DFT results

compound	space group	case	theory	remark	result	experiment
chalcopyrite zinc silicon arsenide	I-42d	Ge on the Zn site (GeZn), 1 in 10	HSE06	-	substitutional energy 2.53 eV	-
monoclinic SnZrO₄	C2/c	(010) surface, 10.6 Å film	r2SCAN	-	γ_surf 0.91 J/m^2	-
triclinic BaSiTe₃	P-1	-	MACE-MPA-0+D3(BJ) (machine-learned potential)	-	E_form -0.71 eV atom⁻¹	-
orthorhombic SnVS₄	Imma	-	MACE-MPA-0 (machine-learned potential)	without LO-TO splitting	highest Γ-point phonon frequency 309 cm^-1	-
orthorhombic W₃Ta₁₃	Amm2	neutral Ta vacancy defect (VTa) (site 3 of 7), 32-atom cell	HSE06	-	D(E) averaged from about 0.4 eV below to about 0.4 eV above EF 0.869 states/eV per atom	-
rhombohedral IrV₂C	R3m	(11-20) surface, 8.5 Å film	r2SCAN+D3(BJ)-ATM+SOC	doubtful: it includes the strain energy of another functional's geometry	γ_surf 3.55 J/m^2	-
triclinic SnInCuTeSe₃	P1	-	r2SCAN	-	cell volume per atom 28.4 Å³ per atom	-
Ta2Se3	P21/m	(010) surface, 5.0 Å film	HSE12	-	calculated minimum direct band gap 1.195 eV	-
NiWO4	P2/c	(010) surface, 11.2 Å film	HSE06	not the ground state	mean NN distance 1.833 Å; vertical distance between the film's topmost and bottommost nuclei 10.59 Å; minimum interatomic distance 1.748 Å	-
tetragonal InCu₂BS₄	I-4	P on the S site (PS), 1 in 20	r2SCAN	-	total spin magnetic moment of the cell 1 Bohr magnetons; maximum local spin moment 0.171 Bohr magnetons	-
chalcopyrite zinc tin phosphide	-	N on the P site (NP), 1 in 16	PBEsol	-	substitutional energy 1.07 eV	-
tetragonal GaAuMg₆	I4/mmm	(100) surface, 4.9 Å film	r2SCAN	doubtful	D(E) averaged from about 0.2 eV below to about 0.2 eV above EF 0.345 states/eV per atom	-
tetragonal PtPdCaGe₂	I-4m2	-	r2SCAN	-	cell length a 4.320 Å; c-axis lattice parameter 10.09 Å; calculated density 8.587 g/cm³; mean NN distance 2.661 Å; minimum interatomic distance 2.500 Å	-
hexagonal ZnAuTi₄C₂	P-6m2	Sn on the Zn site (SnZn), 1 in 4	r2SCAN	-	D(E) averaged from about 0.4 eV below to about 0.4 eV above EF 0.589 states/eV per atom	-
SnRuCa	-	(100) film, about 9 Å thick (on the ordered crystal's own axes), with Y for the outermost Ca	PBEsol	-	electron work function 3.90 eV	-
rhombohedral SnInPd₄Mn₂	R-3m	neutral antisite Sn on the Mn sublattice (SnMn), 32-atom cell	r2SCAN	-	D(E) averaged from about 0.4 eV below to about 0.4 eV above EF 0.362 states/eV per atom; DOS spin polarization near EF -18.94 %; total spin magnetic moment of the cell 30.06 Bohr magnetons; maximum local spin moment 4.125 Bohr magnetons	-
Ga2PAs	P21/m	(010) surface, 13.7 Å film	r2SCAN+SOC	doubtful: it includes the strain energy of another functional's geometry	γ_surf 0.84 J/m^2	-
tetragonal ordered Hf₀.₇₅Ti₀.₂₅N	P4/mmm	neutral Hf vacancy defect (VHf) (site 2 of 2), 32-atom cell	r2SCAN+SOC	-	D(E) averaged from about 0.4 eV below to about 0.4 eV above EF 0.340 states/eV per atom	-
monoclinic Mn₂Ca₂P₂N	C2/m	-	r2SCAN	-	E_form -0.93 eV atom⁻¹	-
monoclinic Zn₂CdSe₃	Cc	(010) surface, 18.4 Å film	LDA	-	ionization potential (IP) 5.82 eV	-
rhombohedral Nb₉SeS₈	R3m	close pair	r2SCAN	-	cell length a 9.951 Å; c-axis lattice parameter 19.99 Å; shortest Se–Se distance 3.304 Å	-
TaRuSi	Pnma	neutral Si vacancy, 24-atom cell	HSE06	-	D(E) averaged from about 0.4 eV below to about 0.4 eV above EF 0.441 states/eV per atom	-
TiGeTe6	C2/m	sheet, 1 layer	rVV10	-	orientationally averaged effective hole mass (harmonic average) 0.131 m_e	-
orthorhombic ordered Hf₀.₅Ti₀.₅O₂	Pnc2	neutral Ti vacancy defect (VTi), 24-atom cell	AM05	-	total spin magnetic moment of the cell 4 Bohr magnetons; maximum local spin moment 0.684 Bohr magnetons	-
Sc4Rh2PdZn	R-3m	neutral Zn vacancy, 32-atom cell, from the pure elements	HSE06	doubtful: it includes the strain energy of another functional's geometry	formation energy E_f 0.66 eV	-
tetragonal NiPt₈	I4/mmm	(100) surface, 16.5 Å film	r2SCAN	-	D(E) averaged from about 0.2 eV below to about 0.2 eV above EF 1.238 states/eV per atom; DOS spin polarization near EF -16.17 %; maximum local spin moment 1.212 Bohr magnetons	-
tetragonal CaFAt	P4/nmm	sheet, 1 layer	LDA	-	ionization potential (IP) 6.12 eV	-
hexagonal Be₃N₂ (beryllium nitride)	P6₃/mmc	-	HSE06	-	calculated minimum direct band gap 6.192 eV	Be3N2 (Ia-3): band gap = 3.8 eV (film, ellipsometry)
orthorhombic In₃AsSb₂	Cmc2₁	-	WC	-	D(E) averaged from about 0.4 eV below to about 0.4 eV above EF 0.369 states/eV per atom	-
Hf3PTe3	P21/m	neutral Hf vacancy (12-fold site), 28-atom cell, from the pure elements	PBEsol	-	formation energy E_f 2.86 eV	-
cubic Al₂ScLa	Fm-3m	neutral antisite Sc on the La sublattice (ScLa), 64-atom cell, from the pure elements	r2SCAN	-	formation energy E_f -0.02 eV	-
triclinic CoSb₂F₁₂ (cobalt(II) hexafluoroantimonate)	P-1	-	rVV10	-	E_form -2.21 eV atom⁻¹	-